Simulation summary

formula, symmetry, case, functional, remark, top zone-centre optical mode [cm-1], lab value
InBr, #63, under biaxial strain of -3% in the (010) plane, DFT-LDA, without LO-TO splitting, 102, -
LaAu4Cd3, P4/mmm, -, DFT (PBEsol), without LO-TO splitting, 193, -
Ti₂MoGe₂, #127, -, DFT (PBEsol), without LO-TO splitting, 341, -
Mg₂CuHg₃O₆, #12, -, r2SCAN meta-GGA, without LO-TO splitting, 696, -
Al₅GaSb₅As, #1, -, PET-OMAD-S+D3(BJ) (machine-learned potential), without LO-TO splitting, 346, -
Ta₂Pt₂AlIn, #115, -, SevenNet-l3i5 (machine-learned potential), without LO-TO splitting, 279, -
CaPO₃, #148, -, SevenNet-l3i5+D3(BJ) (machine-learned potential), without LO-TO splitting, 711, -
rock salt InAs, -, -, DFT (PBEsol), without LO-TO splitting, 125, "InAs (zinc blende, F-43m): highest zone-centre phonon = 218.7 cm⁻¹ (300 K, micro-Raman backscattering)"
Pd₅Ni, #12, -, EAM (force field), without LO-TO splitting, 225, -
In₄Bi, #164, -, DFT (PBEsol), without LO-TO splitting, 113, -
Cd₄SSe₂Te, #123, -, MACE-MPA-0 (machine-learned potential), without LO-TO splitting, 232, -
Ca₄SbS₂Cl, #139, -, DFT (PBEsol), without LO-TO splitting, 261, -
RbKTe5, Cm, -, MACE-MPA-0 (machine-learned potential), without LO-TO splitting, 140, -
AuNbN₂, #166, -, DFT (PBEsol), without LO-TO splitting, 739, -
Pt7Ni5, Pmm2, -, DFT (PBEsol), without LO-TO splitting, 262, -
Y₃Co₇Pt₂, #166, -, SevenNet-0 (machine-learned potential), without LO-TO splitting, 242, -
AgMnSi, #129, -, HSE06 hybrid DFT, doubtful; without LO-TO splitting, 315, -
TaTi₃P₂, #107, -, HSE06 hybrid DFT, without LO-TO splitting, 437, -
RaCrS₂, #129, -, DFT-LDA, without LO-TO splitting, 335, -
ZrTiCu, #65, -, DFT (PBEsol), without LO-TO splitting, 252, -
CrV₂ZnN, #123, -, DFT (PBEsol), without LO-TO splitting, 780, -
Li4Co3IrTe8, R-3m, -, DFT (PBEsol), without LO-TO splitting, 432, -
Sc₄AuCu₂Ga, #166, -, HSE06 hybrid DFT, without LO-TO splitting, 232, -
KPN2, Fd-3m, -, PET-MAD-S 1.6+D3(BJ) (machine-learned potential), without LO-TO splitting, 1340, -